First-principles data

L12 yttrium trialuminide
functional: DFT-LDA
ρ_calc: 3.835 g/cm³
mean NN distance: 2.963 Å
unit-cell parameter a: 4.190 Å
average distance from the Al site to its 12 nearest neighbors: 2.963 Å
measured: YAl3 (phase not stated): density 3.613 g/cm³ (X-ray density)

NaNbO3 (R3c)
functional: DFT (PBE)
ρ_calc: 4.413 g/cm³
mean NN distance: 2.003 Å
unit-cell parameter a: 5.544 Å
cell parameter along the c axis: 13.90 Å
average distance from the Na site to its 6 nearest neighbors: 2.499 Å
measured: a = 5.486, c = 13.73 Å (84 K, diffraction); NaNbO3 (orthorhombic, Pbcm): density 4.55 g/cm³

HfZrBa2O6 (P4/mmm)
functional: SevenNet-0 (machine-learned potential)
V/N: 15 Å³ per atom

Ca2AlTaO6 (P4/mmm)
functional: HSE06@PBE
computed E_gap: 3.6 eV